1. ZrGeO4 (zirconium germanate) [C2/c]: revM11 theoretical largest gap near EF 11.75 eV, theoretical energy of the lowest unoccupied state relative to the highest occupied state 11.75 eV
2. Mg2Ni3O8 [C2/m], platinum replacing nickel (PtNi) (site 1 of 2), sublattice concentration 1/6: HSE theoretical largest gap near EF 2.556 eV, theoretical energy of the lowest unoccupied state relative to the highest occupied state 2.556 eV
3. Na2LiRhCl6 [R3], neutral rhodium self-interstitial (Rh(i)), 30-atom simulation cell: DD-RSH-CAM theoretical largest gap near EF 3.947 eV, theoretical energy of the lowest unoccupied state relative to the highest occupied state 3.947 eV, total magnetization of the cell 1 Bohr magnetons, largest single-site spin moment (m_max) 1.700 Bohr magnetons
4. Mg2TaN3 [C2/c], selenium replacing nitrogen (SeN) (next to 3 Mg and 2 Ta), sublattice concentration 1/24: GGA-PBEsol theoretical largest gap near EF 1.484 eV, theoretical energy of the lowest unoccupied state relative to the highest occupied state 0.000 eV
5. pyrite-type zinc peroxide: LDA (VWN) theoretical largest gap near EF 2.272 eV, theoretical energy of the lowest unoccupied state relative to the highest occupied state 2.272 eV [experiment: ZnO2 (Pa-3): band gap = 4.5 eV (nanostructure, optical measurement)]
6. AgAl3As2Te2 [P-4m2], iodine replacing tellurium (ITe), sublattice concentration 1/8: HSE theoretical largest gap near EF 1.411 eV, theoretical energy of the lowest unoccupied state relative to the highest occupied state 0.000 eV
7. Ga3AlP3As [Pmm2]: HSE theoretical largest gap near EF 2.170 eV, theoretical energy of the lowest unoccupied state relative to the highest occupied state 2.170 eV
8. Cu3V2O8 (copper(II) orthovanadate) [P21/c], tungsten replacing vanadium (W(V)), sublattice concentration 1/4: HSE (remark: not the ground state; doubtful) theoretical largest gap near EF 1.376 eV [experiment: undoped Cu3V2O8 (phase not stated): band gap = 2.28 eV (hydrothermal synthesis with PVP)]
9. NaSrBO3 [P21/c], neutral Na vacancy, 48-atom cell: r²SCAN theoretical largest gap near EF 4.614 eV, theoretical energy of the lowest unoccupied state relative to the highest occupied state 0.000 eV
10. chalcopyrite zinc tin arsenide, copper replacing tin (CuSn), sublattice concentration 1/10: r²SCAN theoretical largest gap near EF 0.289 eV, theoretical energy of the lowest unoccupied state relative to the highest occupied state 0.000 eV [experiment: undoped ZnSnAs2 (I-42d): band gap = 0.7 eV]
11. karrooite (magnesium dititanate), tantalum replacing titanium (TaTi), sublattice concentration 1/12: HSE (remark: doubtful: a hybrid seldom loses a moment, so this one has probably kept a false state from its start) theoretical largest gap near EF 4.442 eV, theoretical energy of the lowest unoccupied state relative to the highest occupied state 0.000 eV, total magnetization of the cell 0.000 Bohr magnetons, largest single-site spin moment (m_max) 0.000 Bohr magnetons [experiment: undoped MgTi2O5 (Cmcm): band gap = 3.6 eV (298 K)]
12. MgCrP2O7 [C2], arsenic replacing phosphorus (AsP), doped with 25% arsenic: HSE theoretical largest gap near EF 3.753 eV, theoretical energy of the lowest unoccupied state relative to the highest occupied state 3.753 eV, total magnetization of the cell 8 Bohr magnetons, largest single-site spin moment (m_max) 3.387 Bohr magnetons
13. KAlS2 [C2], tin replacing aluminum (SnAl) (site 2 of 2), sublattice concentration 1/8: HSE theoretical largest gap near EF 1.739 eV, theoretical energy of the lowest unoccupied state relative to the highest occupied state 1.189 eV, total magnetization of the cell 1 Bohr magnetons, largest single-site spin moment (m_max) 0.182 Bohr magnetons
14. Ga5AlP6 [P-4m2]: r²SCAN theoretical largest gap near EF 1.820 eV, theoretical energy of the lowest unoccupied state relative to the highest occupied state 1.820 eV
15. ordered In0.5Ga0.5P0.25As0.75 [P1], tin replacing indium (SnIn) (site 1 of 4), sublattice concentration 1/8: HSE theoretical largest gap near EF 0.660 eV, theoretical energy of the lowest unoccupied state relative to the highest occupied state 0.000 eV
16. Ti2PtNiGe2 [P-4m2], bismuth replacing germanium (BiGe), sublattice concentration 1/8: HSE theoretical largest gap near EF 0.390 eV, theoretical energy of the lowest unoccupied state relative to the highest occupied state 0.000 eV